First-principles data

NiRh2Zn3 (P-3m1, no. 164) was studied in r2SCAN meta-GGA (remark: metallic, and in good metals electrons carry most of the heat), where its κel at 300 K from the Wiedemann–Franz relation equals 140 W/(m K), its K/μ equals 2.52, its longitudinal speed of sound equals 5.36 km/s, its sound velocity vT (shear mode) equals 2.73 km/s, its average sound speed v_avg equals 3.06 km/s, its Debye temperature θD equals 389 K and its κL,min equals 1.1 W/(m K). fluorite-type lutetium dihydride (Fm-3m, no. 225) was studied in r2SCAN meta-GGA (remark: metallic, and in good metals electrons carry most of the heat), where its κel at 300 K from the Wiedemann–Franz relation equals 54 W/(m K), its K/μ equals 1.45, its longitudinal speed of sound equals 4.45 km/s, its sound velocity vT (shear mode) equals 2.67 km/s, its average sound speed v_avg equals 2.95 km/s, its Debye temperature θD equals 403 K and its κL,min equals 1.1 W/(m K). As measured, it has a Debye temperature of 361 K. Sc2CoRu (Fm-3m, no. 225) was studied in r2SCAN meta-GGA (remark: metallic, and in good metals electrons carry most of the heat), where its κel at 300 K from the Wiedemann–Franz relation equals 140 W/(m K), its K/μ equals 1.91, its longitudinal speed of sound equals 5.50 km/s, its sound velocity vT (shear mode) equals 3.05 km/s, its average sound speed v_avg equals 3.40 km/s, its Debye temperature θD equals 402 K and its κL,min equals 1.0 W/(m K). LaNi2In2 (C2/m, no. 12) was studied in r2SCAN meta-GGA (remark: metallic, and in good metals electrons carry most of the heat), where its κel at 300 K from the Wiedemann–Franz relation equals 29 W/(m K), its K/μ equals 2.62, its longitudinal speed of sound equals 4.01 km/s, its sound velocity vT (shear mode) equals 2.01 km/s, its average sound speed v_avg equals 2.26 km/s, its Debye temperature θD equals 246 K and its κL,min equals 0.60 W/(m K). TiPt8 (I4/mmm, no. 139) was studied in r2SCAN meta-GGA (remark: metallic, and in good metals electrons carry most of the heat), where its κel at 300 K from the Wiedemann–Franz relation equals 60 W/(m K), its K/μ equals 2.91, its longitudinal speed of sound equals 4.45 km/s, its sound velocity vT (shear mode) equals 2.16 km/s, its average sound speed v_avg equals 2.43 km/s, its Debye temperature θD equals 292 K and its κL,min equals 0.80 W/(m K). SrLaAgSi3 (Fmmm, no. 69) was studied in r2SCAN meta-GGA (remark: metallic, and in good metals electrons carry most of the heat), where its κel at 300 K from the Wiedemann–Franz relation equals 9.4 W/(m K), its K/μ equals 1.47, its longitudinal speed of sound equals 5.32 km/s, its sound velocity vT (shear mode) equals 3.18 km/s, its average sound speed v_avg equals 3.52 km/s, its Debye temperature θD equals 367 K and its κL,min equals 0.80 W/(m K). Within r2SCAN meta-GGA, NbNi2Rh (P4/mmm, no. 123) (remark: metallic, and in good metals electrons carry most of the heat) is found to have a κel at 300 K from the Wiedemann–Franz relation of 79 W/(m K), a K/μ of 2.06, a longitudinal speed of sound of 6.29 km/s, a sound velocity vT (shear mode) of 3.42 km/s, an average sound speed v_avg of 3.81 km/s, a Debye temperature θD of 484 K and a κL,min of 1.3 W/(m K). Within r2SCAN meta-GGA, Y2NiPtC (P4/mmm) (remark: metallic, and in good metals electrons carry most of the heat) is found to have a κel at 300 K from the Wiedemann–Franz relation of 30 W/(m K), a K/μ of 2.20, a longitudinal speed of sound of 4.97 km/s, a sound velocity vT (shear mode) of 2.65 km/s, an average sound speed v_avg of 2.96 km/s, a Debye temperature θD of 338 K and a κL,min of 0.84 W/(m K). KHg (P-1, no. 2) was studied in r2SCAN meta-GGA (remark: metallic, and in good metals electrons carry most of the heat), where its κel at 300 K from the Wiedemann–Franz relation equals 16 W/(m K), its K/μ equals 2.36, its longitudinal speed of sound equals 1.81 km/s, its sound velocity vT (shear mode) equals 0.94 km/s, its average sound speed v_avg equals 1.05 km/s, its Debye temperature θD equals 94 K and its κL,min equals 0.18 W/(m K). Within r2SCAN meta-GGA, BaNiZn2 (Cmcm) (remark: metallic, and in good metals electrons carry most of the heat) is found to have a κel at 300 K from the Wiedemann–Franz relation of 25 W/(m K), a K/μ of 2.04, a longitudinal speed of sound of 3.63 km/s, a sound velocity vT (shear mode) of 1.98 km/s, an average sound speed v_avg of 2.21 km/s, a Debye temperature θD of 236 K and a κL,min of 0.55 W/(m K). Within r2SCAN meta-GGA, Ni2CuZn5 (I4/mmm, no. 139) (remark: metallic, and in good metals electrons carry most of the heat) is found to have a κel at 300 K from the Wiedemann–Franz relation of 110 W/(m K), a K/μ of 2.92, a longitudinal speed of sound of 4.92 km/s, a sound velocity vT (shear mode) of 2.39 km/s, an average sound speed v_avg of 2.68 km/s, a Debye temperature θD of 346 K and a κL,min of 1.0 W/(m K). Within r2SCAN meta-GGA, Ru3Ir (P6_3/mmc, no. 194) (remark: metallic, and in good metals electrons carry most of the heat) is found to have a κel at 300 K from the Wiedemann–Franz relation of 100 W/(m K), a K/μ of 1.74, a longitudinal speed of sound of 6.43 km/s, a sound velocity vT (shear mode) of 3.66 km/s, an average sound speed v_avg of 4.07 km/s, a Debye temperature θD of 507 K and a κL,min of 1.3 W/(m K). Within r2SCAN meta-GGA, Ta8W (I4/mmm) (remark: metallic, and in good metals electrons carry most of the heat) is found to have a κel at 300 K from the Wiedemann–Franz relation of 40 W/(m K), a K/μ of 2.90, a longitudinal speed of sound of 4.29 km/s, a sound velocity vT (shear mode) of 2.08 km/s, an average sound speed v_avg of 2.34 km/s, a Debye temperature θD of 267 K and a κL,min of 0.69 W/(m K). TaMn2B4 (Immm) was studied in r2SCAN meta-GGA (remark: metallic, and in good metals electrons carry most of the heat), where its κe at 300 K (Wiedemann–Franz, PBEsol) equals 61 W/(m K), its K/μ equals 1.21, its longitudinal speed of sound equals 7.83 km/s, its sound velocity vT (shear mode) equals 4.91 km/s, its average sound speed v_avg equals 5.41 km/s, its Debye temperature θD equals 779 K and its κL,min equals 2.3 W/(m K). Within r²SCAN+rVV10, Y8C3O (R-3m, no. 166) (remark: metallic, and in good metals electrons carry most of the heat) is found to have a κe at 300 K (Wiedemann–Franz, r2SCAN) of 16 W/(m K), a K/μ of 1.81, a longitudinal speed of sound of 5.19 km/s, a sound velocity vT (shear mode) of 2.92 km/s, an average sound speed v_avg of 3.25 km/s, a Debye temperature θD of 346 K and a κL,min of 0.78 W/(m K). Within r2SCAN meta-GGA, fcc gold (remark: metallic, and in good metals electrons carry most of the heat) is found to have a κel at 300 K from the Wiedemann–Franz relation of 250 W/(m K), a K/μ of 8.33, a longitudinal speed of sound of 3.10 km/s, a sound velocity vT (shear mode) of 1.00 km/s, an average sound speed v_avg of 1.13 km/s, a Debye temperature θD of 130 K and a κL,min of 0.42 W/(m K). In experiments on it, the longitudinal speed of sound is 3.24 km/s (polycrystal, 295 K), the transverse speed of sound is 1.2 km/s (approximate), the mean speed of sound is 1.362 km/s (Debye average of CRC Handbook measured speeds) and the Debye temperature is 162.3 K (compiled low-temperature limit).